Calculated properties

According to PET-OMAD-S (machine-learned potential), TaNbN₂ (P6̄m2, hexagonal) has a volume of 10.4 Å³/atom. At the PW91 level, corundum-type Ti₂O₃ (remark: doubtful) shows an electronic DOS in a window of about ±0.4 eV centered on the Fermi energy of 0.500 states/eV per atom. According to DFT (PBEsol), theta-Al₂O₃ has a shortest nearest-neighbor distance of 1.762 Å. At the PBEsol+D3(BJ) level, the (0001) surface of beta-Si₃N₄ (5.8 Å slab) (remark: doubtful: it includes the strain energy of another functional's geometry) shows a surface energy per unit area of 3.13 J/m². Experimentally, Si3N4 (phase not stated) has a mean surface energy of 1.8 J/m² (clean powder). At the DFT (PBE) level, the (101) surface of L10 NiFe (4.1 Å slab) shows an average nearest-neighbor distance of 2.419 Å, a distance between the top and bottom atomic planes of the slab of 2.169 Å and a shortest nearest-neighbor distance of 2.419 Å. At the HSE06@PBE level, a freestanding sheet of Mo₂S₃Se (C2/m, monoclinic) (thickness of 2 layers) shows an ionization potential (IP) of 5.16 eV. According to DFT (PBEsol), the (010) surface of In4P2AsSb (Cm) (8.6 Å film) has an ionization potential (IP) of 4.97 eV. According to DFT (PBEsol), the (112̄0) surface of GeSi₃ (P3m1, trigonal) (hydrogen-terminated film, 3.9 Å thick) has an ionization potential (IP) of 5.56 eV. According to r2SCAN meta-GGA, In_Sb in BaPtSb (P6̄m2, hexagonal) (1/8 substitution) has an electronic DOS in a window of about ±0.4 eV centered on the Fermi energy of 0.561 states/eV per atom. According to vdW-DF-cx, LiCl (P63mc) has a volume of 21.4 Å³/atom. Experimentally, LiCl (Fm-3m) has a volume of 17.00 Å³/atom (diffraction). At the DFT (PBEsol) level, the (010) surface of TaNbP₂ (Pmm2, orthorhombic) (5.0 Å slab) shows an electronic DOS in a window of about ±0.2 eV centered on the Fermi energy of 0.886 states/eV per atom. According to r2SCAN meta-GGA, CSiO₄ (C222₁, orthorhombic) has a mh* (harmonic average over directions) of 1.942 m_e. At the DFT (PBEsol) level, B4P3N (P63mc) shows a mh* (harmonic average over directions) of 0.330 m_e and a mixing energy relative to BN and BP in the P63mc structure of 270.8 meV/atom. According to HSE06@PBE, zinc-blende GaP has a calculated minimum vertical band gap of 2.763 eV. Experimentally, GaP (F-43m) has a smallest direct gap of 2.78 eV (zincblende, 300 K, at zone centre). At the rev-vdW-DF2 level, AlPSe₄ (C2, monoclinic) shows a calculated widest band gap in the vicinity of the Fermi level of 0.979 eV and a calculated occupied-unoccupied gap of 0.979 eV. According to DFT (PBE), W₂Mo (I4/mmm, tetragonal) has an electronic DOS in a window of about ±0.2 eV centered on the Fermi energy of 0.512 states/eV per atom.